Simulation summary

SrCa2Ga (P4mm); PET-OMAD-S (machine-learned potential) (remark: without LO-TO splitting); highest phonon wavenumber at q = 0 (without LO–TO splitting): 155 cm-1
BeMgCd₂S₂Se₂ (Pm); optB88-vdW (remark: doubtful: it includes the strain energy of another functional's geometry); formation energy referenced to the Pmn21 phases of CdBeSSe and CdMgSSe: 16.61 meV per atom
Li₂CsKS₂ (P4mm); GGA-PBEsol; θD from elastic constants: 247.5 K
Lu₃S₂ (R3̄m); BEEF-vdW; formation enthalpy: -1.48 eV/atom
Zn₂HgSeTe₂ (Imm2); DD-RSH-CAM; computed minimum direct band gap: 1.490 eV
AlCdLiS₃ (Cm); HSE06 hybrid DFT (remark: without LO-TO splitting); highest phonon wavenumber at q = 0 (without LO–TO splitting): 479 cm-1
NiPtIrTa (I4̄m2); GGA-PBEsol; bulk modulus B: 295 GPa
SnInLaSc (F4̄3m); PET-OMat-S (machine-learned potential) (remark: without LO-TO splitting); highest phonon wavenumber at q = 0 (without LO–TO splitting): 131 cm-1
CaIrO3-type magnesium metasilicate, +1% axial strain in the [010] direction; GGA-PBEsol; atomic volume: 8.2 Å³/atom [lab value: unstrained MgSiO3 (Pbca): volume = 10.41 Å³/atom (diffraction)]
CdLaHg₄ (P4/mmm); r2SCAN meta-GGA; theoretical density: 11.60 g/cm³; ⟨dNN⟩: 3.152 Å; lattice parameter a: 3.864 Å; lattice constant c: 10.11 Å
ZrNiF₆ (Fm3̄m), biaxial ε∥ = -0.75%, (001) plane; HSE06 hybrid DFT; computed VBM–CBM gap: 6.32 eV
ScCoIr2B2 (Cccm); HSE06 hybrid DFT; aggregate shear-wave velocity VS: 3.312 km/s; θD from elastic constants: 481.6 K
Ba2AuTlO4 (P4/mmm), on the lattice of Ba2AuInO4; SCAN; electronic density of states near the Fermi level (within about 0.2 eV): 0.033 states/eV per atom
γ-indium monoselenide, biaxial ε∥ = -1%, (0001) plane; HSE06+D3(BJ); computed minimum direct band gap: 1.339 eV; energy relative to the unstrained structure: 1.659 meV per atom; half-trace of the in-plane stress tensor (compression negative): -0.980 GPa [lab value: unstrained InSe (rhombohedral, R3m): smallest direct gap = 1.35 eV]
PtTa (Amm2), lattice fixed to that of MoPt; r2SCAN meta-GGA; lowest zone-centre optic mode frequency (negative when imaginary): 94.01 cm-1
SnMg₄Se₂Te₃ (R3m), biaxial ε∥ = -2%, (0001) plane; PET-OMat-S (machine-learned potential) (remark: without LO-TO splitting); highest phonon wavenumber at q = 0 (without LO–TO splitting): 286 cm-1
MnP-type cobalt arsenide; HISS+SOC; atomic volume: 12.6 Å³/atom [lab value: volume = 13.52 Å³/atom (diffraction)]
Zr2TiN (P63/mmc); HSEsol; computed VBM–CBM gap: 0.00 eV
SnGeSSe (R3m), at 1.5 GPa; r2SCAN meta-GGA; lattice parameter a: 3.969 Å; lattice constant c: 20.66 Å; theoretical density: 5.345 g/cm³; ⟨dNN⟩: 2.682 Å; distance from germanium to the closest atom in its first coordination shell: 2.659 Å; largest Ge–ligand distance in the first coordination shell: 2.964 Å
TlPdTiLi (F4̄3m), lattice fixed to that of LiTiPdAl; BEEF-vdW; computed minimum direct band gap: 1.107 eV
Ba3Sr5Ge16 (Pm); GGA-PBEsol; atomic volume: 27.2 Å³/atom
Hf2Ti2Ru (R-3m), on the lattice of Ti2Nb2Ru; LDA (VWN); electronic density of states near the Fermi level (within about 0.2 eV): 0.956 states/eV per atom
CuAu₂Pt₃ (P3̄m1), -1.5% axial strain along [11̄00] at fixed cross-section; GGA-PBEsol (remark: without LO-TO splitting); highest phonon wavenumber at q = 0 (without LO–TO splitting): 252 cm-1
ZrMg₂S₄ (C2/m); optPBE-vdW; formation enthalpy: -1.60 eV/atom
Li₂SiS₃ (Cmc2₁), at 6 GPa; r2SCAN meta-GGA; lattice parameter a: 11.16 Å; lattice constant c: 5.782 Å; theoretical density: 2.196 g/cm³; ⟨dNN⟩: 2.153 Å; distance from lithium to the closest atom in its first coordination shell: 2.303 Å; largest Li–ligand distance in the first coordination shell: 2.369 Å [lab value: Li2SiS3 (Cmc21): a = 11.664, b = 6.735, c = 5.926 Å (300 K, powder X-ray diffraction, on the paper's own axes); Li2SiS3 (equilibrium orthorhombic, Cmc21) at ambient pressure: density = 1.97 g/cm³ (calculated from lattice parameters)]
In₂Ni (Fm3̄m), biaxial ε∥ = +2%, (001) plane; LDA (VWN); electronic density of states near the Fermi level (within about 0.2 eV): 0.459 states/eV per atom; average vF: 9.376 10⁵ m/s
Ga₂PtNi₃Ca₄ (Cm); GGA-PBEsol; atomic volume: 19.2 Å³/atom
Zn₃Cd₂S₂Se₃ (Imm2), -2.25% axial strain along [010] at fixed cross-section; r2SCAN meta-GGA; lowest zone-centre optic mode frequency (negative when imaginary): 30.42 cm-1; average ε∞: 6.118; static refractive index n(0) averaged over directions: 2.473
HSbS₂ (C2/m), +2.4% (010) biaxial strain, out-of-plane dimension fixed; BEEF-vdW (remark: without LO-TO splitting); highest phonon wavenumber at q = 0 (without LO–TO splitting): 2594 cm-1
Nb₂Ta₂Ti (C2/m); r2SCAN meta-GGA; electronic density of states near the Fermi level (within about 0.2 eV): 1.450 states/eV per atom
Al₃Ni₂Rh (P4/mmm); GGA-PBEsol; computed VBM–CBM gap: 0.00 eV
Ru₃Nb₂La (P4/mmm); MACE-MPA-0 (machine-learned potential); Γ-point frequency of the computational cell's topmost phonon branch: 208.1 cm-1